Simulation summary

PBEsol predicts that SrSc2HfO6 (P-3m1) has a stiffness matrix element C33 of 261.6 GPa, a stiffness matrix element C44 of 46.62 GPa, a Voigt-Reuss-Hill Poisson ratio ν_VRH of 0.350, a longitudinal sound speed in the polycrystalline material of 6.266 km s⁻¹, a S-wave velocity of the polycrystalline material of 3.006 km s⁻¹ and a θ_D from the mean sound velocity of 424.0 K.
rev-vdW-DF2 gives Hg2GeTe4 (I-42m) a stiffness matrix element C33 of 31.09 GPa, a stiffness matrix element C44 of 16.60 GPa, a Voigt-Reuss-Hill Poisson ratio ν_VRH of 0.314, a longitudinal sound speed in the polycrystalline material of 2.427 km s⁻¹, a S-wave velocity of the polycrystalline material of 1.263 km s⁻¹ and a θ_D from the mean sound velocity of 127.9 K.
PBEsol gives KCa2InBr6 (R3) a stiffness matrix element C33 of 22.39 GPa, a stiffness matrix element C44 of 9.94 GPa, a Voigt-Reuss-Hill Poisson ratio ν_VRH of 0.345, a longitudinal sound speed in the polycrystalline material of 2.978 km s⁻¹, a S-wave velocity of the polycrystalline material of 1.447 km s⁻¹ and a θ_D from the mean sound velocity of 149.7 K.
HISS predicts that IrNb4 (I4/m) has a stiffness matrix element C33 of 333.2 GPa, a stiffness matrix element C44 of 62.66 GPa, a Voigt-Reuss-Hill Poisson ratio ν_VRH of 0.347, a longitudinal sound speed in the polycrystalline material of 5.526 km s⁻¹, a S-wave velocity of the polycrystalline material of 2.677 km s⁻¹ and a θ_D from the mean sound velocity of 349.2 K.
HSE06 gives HfZr2Pd (P4/mmm) a stiffness matrix element C33 of 130.4 GPa, a stiffness matrix element C44 of 70.59 GPa, a Voigt-Reuss-Hill Poisson ratio ν_VRH of 0.329, a longitudinal sound speed in the polycrystalline material of 4.397 km s⁻¹, a S-wave velocity of the polycrystalline material of 2.219 km s⁻¹ and a θ_D from the mean sound velocity of 270.5 K.
PBEsol predicts that TiWN (P31m) has a stiffness matrix element C33 of 482.3 GPa, a stiffness matrix element C44 of 165.7 GPa, a Voigt-Reuss-Hill Poisson ratio ν_VRH of 0.264, a longitudinal sound speed in the polycrystalline material of 6.679 km s⁻¹, a S-wave velocity of the polycrystalline material of 3.784 km s⁻¹ and a θ_D from the mean sound velocity of 549.5 K.
PBEsol gives MgKSbCl6 (P312) a stiffness matrix element C33 of 13.97 GPa, a stiffness matrix element C44 of 6.75 GPa, a Voigt-Reuss-Hill Poisson ratio ν_VRH of 0.323, a longitudinal sound speed in the polycrystalline material of 3.120 km s⁻¹, a S-wave velocity of the polycrystalline material of 1.596 km s⁻¹ and a θ_D from the mean sound velocity of 172.5 K.
LDA gives TeAsF (P3m1) a stiffness matrix element C33 of 38.71 GPa, a stiffness matrix element C44 of 18.87 GPa and a Voigt-Reuss-Hill Poisson ratio ν_VRH of 0.312.
PBEsol predicts that Sc2HfB6 (P6/mmm) has a stiffness matrix element C33 of 416.2 GPa, a stiffness matrix element C44 of 228.4 GPa, a Voigt-Reuss-Hill Poisson ratio ν_VRH of 0.120, a longitudinal sound speed in the polycrystalline material of 9.093 km s⁻¹, a S-wave velocity of the polycrystalline material of 5.974 km s⁻¹ and a θ_D from the mean sound velocity of 911.1 K.
HSE06 gives Nb4B2SnSe (P-6m2) a stiffness matrix element C33 of 293.1 GPa, a stiffness matrix element C44 of 143.6 GPa, a Voigt-Reuss-Hill Poisson ratio ν_VRH of 0.243, a longitudinal sound speed in the polycrystalline material of 6.350 km s⁻¹, a S-wave velocity of the polycrystalline material of 3.699 km s⁻¹ and a θ_D from the mean sound velocity of 489.2 K.
PBEsol predicts that InSc2Ag (P4/mmm) has a stiffness matrix element C33 of 96.89 GPa, a stiffness matrix element C44 of 59.01 GPa, a Voigt-Reuss-Hill Poisson ratio ν_VRH of 0.331, a longitudinal sound speed in the polycrystalline material of 4.458 km s⁻¹, a S-wave velocity of the polycrystalline material of 2.240 km s⁻¹ and a θ_D from the mean sound velocity of 272.6 K.
LDA predicts that GeSbS3 (R-3) has a stiffness matrix element C33 of 38.13 GPa, a stiffness matrix element C44 of 14.48 GPa and a Voigt-Reuss-Hill Poisson ratio ν_VRH of 0.280.
PBEsol gives CoNiSn4 (R-3m) a stiffness matrix element C33 of 153.6 GPa, a stiffness matrix element C44 of 50.49 GPa, a Voigt-Reuss-Hill Poisson ratio ν_VRH of 0.308, a longitudinal sound speed in the polycrystalline material of 4.363 km s⁻¹, a S-wave velocity of the polycrystalline material of 2.300 km s⁻¹ and a θ_D from the mean sound velocity of 285.1 K.
LDA gives KLiSe (P4/nmm) a stiffness matrix element C33 of 49.82 GPa, a stiffness matrix element C44 of 15.42 GPa, a Voigt-Reuss-Hill Poisson ratio ν_VRH of 0.253, a longitudinal sound speed in the polycrystalline material of 4.291 km s⁻¹, a S-wave velocity of the polycrystalline material of 2.469 km s⁻¹ and a θ_D from the mean sound velocity of 289.0 K.
PBEsol gives CoZr2As4 (P-4m2) a stiffness matrix element C33 of 176.2 GPa, a stiffness matrix element C44 of 61.85 GPa, a Voigt-Reuss-Hill Poisson ratio ν_VRH of 0.334, a longitudinal sound speed in the polycrystalline material of 5.176 km s⁻¹, a S-wave velocity of the polycrystalline material of 2.584 km s⁻¹ and a θ_D from the mean sound velocity of 332.6 K.
B3LYP+SOC predicts that Zn2PbBeS4 (I-42m) has a stiffness matrix element C33 of 60.92 GPa, a stiffness matrix element C44 of 20.81 GPa, a Voigt-Reuss-Hill Poisson ratio ν_VRH of 0.400, a longitudinal sound speed in the polycrystalline material of 4.112 km s⁻¹, a S-wave velocity of the polycrystalline material of 1.677 km s⁻¹ and a θ_D from the mean sound velocity of 201.8 K.
r2SCAN predicts that Te (P3121) has a stiffness matrix element C33 of 60.39 GPa, a stiffness matrix element C44 of 24.01 GPa, a Voigt-Reuss-Hill Poisson ratio ν_VRH of 0.218, a longitudinal sound speed in the polycrystalline material of 2.313 km s⁻¹, a S-wave velocity of the polycrystalline material of 1.389 km s⁻¹ and a θ_D from the mean sound velocity of 138.3 K. In the lab, it shows a C33 of 72 GPa, a C44 of 31.8 GPa (single crystal), a Poisson's ratio of 0.33 (hexagonal), a longitudinal speed of sound of 2610 m/s (hexagonal, 293 K), a transverse speed of sound of 1.41 km/s (polycrystal, 98% dense, ultrasonic pulse-echo) and a Debye temperature of 152 K (calorimetric, low-temperature limit).
PBEsol gives Al5GaSbAs5 (P3m1) a stiffness matrix element C33 of 142.3 GPa, a stiffness matrix element C44 of 29.13 GPa, a Voigt-Reuss-Hill Poisson ratio ν_VRH of 0.271, an empirically predicted hardness H_V of 5.501 GPa, a longitudinal sound speed in the polycrystalline material of 5.335 km s⁻¹ and a S-wave velocity of the polycrystalline material of 2.990 km s⁻¹.
PBEsol predicts that Al4CuIr3 (P4/mmm) has a stiffness matrix element C33 of 287.2 GPa, a stiffness matrix element C44 of 128.7 GPa, a Voigt-Reuss-Hill Poisson ratio ν_VRH of 0.325, a longitudinal sound speed in the polycrystalline material of 5.311 km s⁻¹, a S-wave velocity of the polycrystalline material of 2.707 km s⁻¹ and a θ_D from the mean sound velocity of 381.3 K.
PBEsol gives TiRu5Si4 (P4/mmm) a stiffness matrix element C33 of 471.0 GPa, a stiffness matrix element C44 of 76.47 GPa, a Voigt-Reuss-Hill Poisson ratio ν_VRH of 0.320, a longitudinal sound speed in the polycrystalline material of 6.859 km s⁻¹, a S-wave velocity of the polycrystalline material of 3.528 km s⁻¹ and a θ_D from the mean sound velocity of 504.5 K.
PBEsol gives Sn2AlFe4V (R-3m) a stiffness matrix element C33 of 335.6 GPa, a stiffness matrix element C44 of 101.9 GPa, a Voigt-Reuss-Hill Poisson ratio ν_VRH of 0.285, a longitudinal sound speed in the polycrystalline material of 6.290 km s⁻¹, a S-wave velocity of the polycrystalline material of 3.447 km s⁻¹ and a θ_D from the mean sound velocity of 488.9 K.
PBEsol predicts that AlNaAsH (P63mc) has a stiffness matrix element C33 of 41.50 GPa, a stiffness matrix element C44 of 20.14 GPa, a Voigt-Reuss-Hill Poisson ratio ν_VRH of 0.223, a longitudinal sound speed in the polycrystalline material of 4.997 km s⁻¹, a S-wave velocity of the polycrystalline material of 2.982 km s⁻¹ and a θ_D from the mean sound velocity of 371.6 K.
r2SCAN gives ScAgTe2 (P-421m) a stiffness matrix element C33 of 69.86 GPa, a stiffness matrix element C44 of 29.82 GPa, a Voigt-Reuss-Hill Poisson ratio ν_VRH of 0.302, a longitudinal sound speed in the polycrystalline material of 3.622 km s⁻¹, a S-wave velocity of the polycrystalline material of 1.928 km s⁻¹ and a θ_D from the mean sound velocity of 213.9 K.
PBEsol gives MoHfTa2P4 (P3m1) a stiffness matrix element C33 of 412.3 GPa, a stiffness matrix element C44 of 191.6 GPa, a Voigt-Reuss-Hill Poisson ratio ν_VRH of 0.238, a longitudinal sound speed in the polycrystalline material of 6.030 km s⁻¹, a S-wave velocity of the polycrystalline material of 3.534 km s⁻¹ and a θ_D from the mean sound velocity of 467.0 K.
HSE06 predicts that SnInPd2 (P4/mmm) has a stiffness matrix element C33 of 148.2 GPa, a stiffness matrix element C44 of 29.62 GPa, a Voigt-Reuss-Hill Poisson ratio ν_VRH of 0.403, a longitudinal sound speed in the polycrystalline material of 3.838 km s⁻¹, a S-wave velocity of the polycrystalline material of 1.550 km s⁻¹ and a θ_D from the mean sound velocity of 199.7 K.
r2SCAN predicts that Cd2HgS3 (I-4m2) has a stiffness matrix element C33 of 70.95 GPa, a stiffness matrix element C44 of 24.39 GPa, a Voigt-Reuss-Hill Poisson ratio ν_VRH of 0.376, a longitudinal sound speed in the polycrystalline material of 3.813 km s⁻¹, a S-wave velocity of the polycrystalline material of 1.697 km s⁻¹ and a θ_D from the mean sound velocity of 193.2 K.
HSE06+D3(BJ) predicts that TaVCSe2 (P3m1) has a stiffness matrix element C33 of 127.6 GPa, a stiffness matrix element C44 of 48.35 GPa and a Voigt-Reuss-Hill Poisson ratio ν_VRH of 0.184.
PBEsol gives Ru2TaV3 (P4/mmm) a stiffness matrix element C33 of 371.4 GPa, a stiffness matrix element C44 of 83.67 GPa, a ħω_p (directional average) of 4.469 eV, a basal-plane Drude plasma energy ħω_p of 4.584 eV, a Drude ħω_p (c-axis component) of 4.231 eV and a directionally averaged resistivity–mean free path product of 8.578 10⁻¹⁶ Ω m².
PBEsol predicts that Nb4GePN2 (P-6m2) has a stiffness matrix element C33 of 339.2 GPa, a stiffness matrix element C44 of 158.5 GPa, a Voigt-Reuss-Hill Poisson ratio ν_VRH of 0.305, a longitudinal sound speed in the polycrystalline material of 6.809 km s⁻¹, a S-wave velocity of the polycrystalline material of 3.606 km s⁻¹ and a θ_D from the mean sound velocity of 504.1 K.
PBEsol predicts that Zn2Pt4YCa (P-6m2) has a stiffness matrix element C33 of 127.6 GPa, a stiffness matrix element C44 of 42.24 GPa, a Voigt-Reuss-Hill Poisson ratio ν_VRH of 0.321, a longitudinal sound speed in the polycrystalline material of 3.680 km s⁻¹, a S-wave velocity of the polycrystalline material of 1.889 km s⁻¹ and a θ_D from the mean sound velocity of 239.0 K.
PBEsol predicts that Ru2LaSb2 (I4/mmm) has a stiffness matrix element C33 of 179.1 GPa, a stiffness matrix element C44 of 54.10 GPa, a ħω_p (directional average) of 3.503 eV, a basal-plane Drude plasma energy ħω_p of 2.689 eV, a Drude ħω_p (c-axis component) of 4.728 eV and a directionally averaged resistivity–mean free path product of 18.62 10⁻¹⁶ Ω m².
r2SCAN predicts that Pd3NiIr4Si4 (I-42m) has a stiffness matrix element C33 of 379.6 GPa, a stiffness matrix element C44 of 56.27 GPa, a Voigt-Reuss-Hill Poisson ratio ν_VRH of 0.375, a longitudinal sound speed in the polycrystalline material of 4.671 km s⁻¹, a S-wave velocity of the polycrystalline material of 2.090 km s⁻¹ and a θ_D from the mean sound velocity of 292.8 K.